DFT results

r2SCAN+rVV10 predicts that F substituting for O (next to 2 Zr) in Pb2ZrTiO6 (Pm) (1 in 18) (remark: doubtful: it includes the strain energy of another functional's geometry) has an energy of substitution of -0.10 eV. DFT (PBEsol) gives Zr incorporated on the Nb sublattice (site 1 of 4) in tantalum niobium nitride (TaNb4N5) (Amm2, orthorhombic) (12.5% Zr) a density of states within about 0.4 eV of the Fermi energy of 0.221 states/eV per atom. DFT (PBE) predicts that the (100) surface of TiGeSi (Fdd2) (6.2 Å film) has a surface formation energy of 1.78 J m-2. AM05 gives the (010) surface of titanium tantalum silicide (TiTaSi4) (Amm2, orthorhombic) (7.1 Å film) an E_vac − EF of 4.44 eV. DFT (PBEsol) gives hafnium tungsten nitride (HfWN2) (P-6m2, hexagonal) a formation energy of -1.05 eV/atom. HSE03 predicts that a (100)-cut slab of TaAsP (about 12 Å thick (on the ordered crystal's own axes)) has an E_vac − EF of 4.71 eV. DFT (PBE) predicts that the (11-20) surface of cadmium zinc selenide (CdZnSe2) (R3m, rhombohedral) (4.2 Å film) has an ionization energy of 5.82 eV. PBE+D3(BJ) predicts that a nanosheet of zirconium platinum selenide (ZrPtSe4) (P2/m, monoclinic) (1 layer) has a cleavage energy Ecl of 0.52 J m-2. r2SCAN+D3(BJ) gives a nanosheet of Bi5SbTe9 (Cm, monoclinic) (2 layers) a cleavage energy Ecl of 0.31 J m-2. PET-OMAD-S+D3(BJ) (machine-learned potential) gives Zr2TiS3Se3 (R3, rhombohedral) a formation energy of -1.43 eV/atom. HSE06@PBE gives the (11-20) surface of zinc silicon nitride (R3m, rhombohedral) (6.1 Å film) an electron affinity χ of 3.94 eV. DFT (LDA) predicts that lead nickel iodide (PbNiI4) (C2/m, monoclinic) (remark: doubtful: the gap is so narrow that the bands may be inverted) has a hole effective mass (harmonic mean over directions) of 0.556 m0. DFT (r2SCAN) predicts that Sn incorporated on the As sublattice in In4PAs2Sb (Amm2, orthorhombic) (12.5% Sn) has a theoretical gap between the highest occupied and lowest unoccupied levels of 0.000 eV. hybrid DFT (HSE06) gives the (100) surface of rutile titanium dioxide (11.6 Å film) an ionization energy of 8.65 eV. As measured, TiO2 (P42/mnm) has an ionisation energy of 8.2 eV ((110) face). DFT (LDA) gives Cs2Pb2Cl3I3 (Pmmm, orthorhombic) a conduction-band effective mass of 0.15 m0. DFT (PBEsol) predicts that a nanosheet of 3R-tungsten disulfide (1 layer) has an electron affinity χ of 3.86 eV. PET-OMat-S (machine-learned potential) gives the (001) surface of GeSiO4 (P-42_1m, tetragonal) (11.2 Å film) a surface formation energy of 2.30 J m-2. DFT (PBEsol) predicts that GeSi6C (Pm, monoclinic) has a unit-cell parameter a of 6.064 angstrom, a length of lattice vector b of 3.627 angstrom and a unit-cell edge length c of 6.395 angstrom. r2SCAN+D3(BJ) predicts that Hf incorporated on the Zr sublattice in zirconium molybdenum sulfide (ZrMoS4) (R3m, rhombohedral) (1 in 4) has an energy of substitution of -0.10 eV. PET-OMat-S (machine-learned potential) gives a neutral S vacancy (site 3 of 4) in vanadium tungsten niobium sulfide (VW2NbS8) (Pmm2, orthorhombic) (24-atom cell, from the pure elements) (remark: doubtful: it includes the strain energy of another functional's geometry) an energy of formation of 3.09 eV. MACE-MPA-0 (machine-learned potential) predicts that the (10-10) surface of K2Sb2HfS6 (P-3, trigonal) (11.7 Å film) has a surface formation energy of 0.28 J m-2. DFT (r2SCAN) predicts that the (100) surface of Co3Pd (Imm2) (6.4 Å film) has a density of states within about 0.2 eV of the Fermi energy of 0.850 states/eV per atom, a spin polarization around the Fermi energy of -68.87 % and a largest atomic spin magnetic moment of 2.121 Bohr magnetons. DFT (r2SCAN) gives the (100) surface of MgGeO3 (C2/m) (18.5 Å film) an electron affinity χ of 4.86 eV. DFT (PBEsol) predicts that neutral Cu at an interstitial site in Ag10SbPS8 (Cm, monoclinic) (40-atom cell) (remark: doubtful: the moment doesn't fit the electron count, so bands are partly filled on this k-mesh) has a net spin magnetization integrated over the cell of 0.742 Bohr magnetons and a largest atomic spin magnetic moment of 0.074 Bohr magnetons.